DFT results

hexagonal TiIrGe (space group P-6m2) by optB88-vdW → V/N 15.4 Å³ per atom
orthorhombic germanium disulfide (space group Fdd2), +1.6% [010] uniaxial strain, lateral dimensions fixed by PET-OMAD-S (machine-learned potential) → softest optical mode frequency at q = 0 (negative if unstable) 39.63 cm-1
orthorhombic Sc3InYN5 (space group Imm2) by PET-OMAD-S (machine-learned potential) (remark: without LO-TO splitting) → top zone-centre optical mode 614 cm-1
tetragonal beryllium telluride (space group P4/nmm) by r2SCANh → computed energy gap 2.71 eV; vs expt.: BeTe (F-43m): band gap = 2.8 eV
orthorhombic YMn2Sn2 (space group Fmmm) by r2SCAN (remark: doubtful: the cells may be in different spin or electronic states, so their differences needn't come from the stated change) → V/N 22.5 Å³ per atom
tetragonal MgTaPt2 (space group P4/mmm) by r2SCAN → incompressibility 177 GPa
altaite (lead telluride), [111] axis strained uniaxially by +2.4% by r2SCAN → softest optical mode frequency at q = 0 (negative if unstable) -27.20 cm-1
monoclinic SrLi2SiSSe3 (space group Cm) by r2SCAN (remark: without LO-TO splitting) → top zone-centre optical mode 504 cm-1
rhombohedral Pt3Te4Se2 (space group R3) by HSE06+D3(BJ) → electronic DOS in a window of about ±0.4 eV centered on the Fermi energy 0.276 states/eV per atom, mixing energy relative to PtSe2 and PtTe2 in the P-3m1 structure 15.34 meV/atom
rhombohedral copper indium telluride (space group R3m) by HSE06 (remark: doubtful: it includes the strain energy of another functional's geometry) → energy per atom referenced to the I-42d structure 53.61 meV/atom
orthorhombic Mn4GaAl (space group Cmmm), (001) plane strained biaxially by -3.6%, remaining dimensions unchanged by r2SCAN+rVV10 → computed energy gap 0.00 eV
orthorhombic In4P3Sb (space group Amm2) by PET-MAD-S 1.6+D3(BJ) (machine-learned potential) → formation enthalpy -0.27 eV per atom
Sr2MgPbS4 (space group P2/m) by PBEsol → formation enthalpy -1.54 eV per atom
orthorhombic TaWMo2P4 (space group Amm2) by WC → electronic DOS in a window of about ±0.2 eV centered on the Fermi energy 0.378 states/eV per atom
hexagonal Zr3Cu4Ga2 (space group P-62m) by HSE06 (remark: without LO-TO splitting) → top zone-centre optical mode 247 cm-1
hexagonal Lu4SnC2P (space group P-6m2) by PET-OMat-S (machine-learned potential) → second-order elastic constant C44 47.03 GPa, polycrystalline Poisson's ratio ν (Hill average) 0.257, polycrystalline longitudinal elastic wave velocity v_l 4.071 km/s, v_t (polycrystal) 2.327 km/s, Debye temperature from elastic constants 285.4 K
cubic MgZn3Te4 (space group P-43m), (110) plane strained biaxially by +3%, remaining dimensions unchanged by MACE-MPA-0+D3(BJ) (machine-learned potential) → strain energy 17.39 meV/atom, average in-plane stress (σ_xx + σ_yy)/2 (tensile > 0) 2.897 GPa
Zn2Cd3SSe4 (space group Imm2), +1.5% biaxial strain in the (001) plane, other dimensions held by M06 (remark: doubtful: the k-mesh, or the interpolation on it, may be too coarse) → computed energy gap 2.10 eV
NaBZrO4 (space group I-4) by HISS (remark: without LO-TO splitting) → top zone-centre optical mode 970 cm-1
Fe2Cu3 (space group I4/mmm) by r2SCAN → formation enthalpy 0.11 eV per atom
trigonal In8P4As3Sb (space group P3m1) by r2SCAN → softest optical mode frequency at q = 0 (negative if unstable) 22.48 cm-1
tetragonal ZnSn3 (space group I4/mmm) by rev-vdW-DF2 → V/N 24.9 Å³ per atom
Au2ZrP2 (space group P-3m1) by HSE06 → softest optical mode frequency at q = 0 (negative if unstable) 53.38 cm-1
cubic CaPdF6 (space group Fm-3m) by GLLB-SC (remark: doubtful) → electron band mass 1.33 mₑ
NbIr2 (space group Cmcm) by HSE06 → electronic DOS in a window of about ±0.2 eV centered on the Fermi energy 0.491 states/eV per atom
Pb2SnF8 (space group C2/m) by SevenNet-0 (machine-learned potential) → Hill shear modulus 12.28 GPa, Young's modulus E in the Hill approximation 33.29 GPa, polycrystalline Poisson's ratio ν (Hill average) 0.356, polycrystalline longitudinal elastic wave velocity v_l 3.046 km/s, v_t (polycrystal) 1.440 km/s, Debye temperature from elastic constants 185.9 K
orthorhombic tungsten dichloride dioxide (space group Pmc21), biaxially strained by -2% in the (100) plane by HSE06 → computed energy gap 2.76 eV; vs expt.: unstrained WO2Cl2 (Cc): band gap = 2.8 eV (UV-vis diffuse reflectance)
rhombohedral SrNbO3 (space group R-3c) by HISS → electronic DOS in a window of about ±0.2 eV centered on the Fermi energy 0.230 states/eV per atom
rhombohedral SrSnSe2 (space group R-3m) by r2SCAN → directional harmonic mean hole mass ⟨1/m_h*⟩⁻¹ 0.336 mₑ
cubic NbIrSi (space group F-43m) by PBE0+SOC → incompressibility 227 GPa
rhombohedral InGa3P3As (space group R3m), biaxially strained by -1% in the (0001) plane by HSE06 → cell parameter a 3.930 Å, unit cell dimension c 39.39 Å, ρ 4.651 g/cc, average nearest-neighbor distance 2.405 Å, distance from gallium to the closest atom in its first coordination shell 2.370 Å, longest center-to-vertex distance in the Ga coordination polyhedron 2.440 Å
Ag6BiSb (space group Pmm2) by HSE06 → V/N 20.2 Å³ per atom